CrTiNa2S4 (space group P2/m) / optB86b-vdW / theoretical VBM–CBM gap 0.00 eV
Cd3K6O (space group C2/m) / DFT (PBEsol) / theoretical VBM–CBM gap 0.00 eV
BaCF (space group C2/m), (001)-plane biaxial strain: +2.4%, cell clamped out of plane / hybrid DFT (HSE06) / theoretical VBM–CBM gap 4.63 eV
Ga4CdSb4Se (space group R3m) / hybrid DFT (HSE06) / theoretical VBM–CBM gap 0.74 eV
Hg3Cd3Se2Te4 (space group C222) / hybrid DFT (HSE06) / theoretical VBM–CBM gap 0.61 eV
CdIr5 (space group P4/mmm), fixed Pt5Cd cell / hybrid DFT (HSE06) / theoretical VBM–CBM gap 0.00 eV
silica (space group P-3m1) / HSE06+D3(BJ) / theoretical VBM–CBM gap 8.63 eV; vs measured: SiO2 (phase not stated): band gap 9.0 eV (300 K)
ordered AlAs0.5Sb0.5 (space group Pmm2) / optB86b-vdW / theoretical VBM–CBM gap 0.64 eV
PtZrHfSe6 (space group P3m1) / HSE06+D3(BJ) / theoretical VBM–CBM gap 0.59 eV
PbCu2Te3 (space group Cm) / hybrid DFT (HSE06) / theoretical VBM–CBM gap 0.00 eV
InAuZr (space group P63mc) / hybrid DFT (HSE06) / theoretical VBM–CBM gap 0.00 eV
Ta2VCo3 (space group R-3m) / hybrid DFT (HSE06) / theoretical VBM–CBM gap 0.00 eV
V2TaSiC4 (space group P3m1), pressure: 4.5 GPa / hybrid DFT (HSE06) / theoretical VBM–CBM gap 0.00 eV
magnesium germanium nitride (space group I-42d), biaxially strained by -3.6% in the (110) plane / M06-SX / theoretical VBM–CBM gap 4.68 eV; vs measured: MgGeN2 (Pna21): band gap 4.28 eV (film, optical transmittance)
powellite (calcium molybdate) / r2SCANh / theoretical VBM–CBM gap 4.82 eV; vs measured: band gap 4.76 eV (single crystal, optical absorption edge)
InSc2N3 (space group P-3m1), uniaxial strain ∥ [0001]: +1% / DD-PBE0 / theoretical VBM–CBM gap 1.68 eV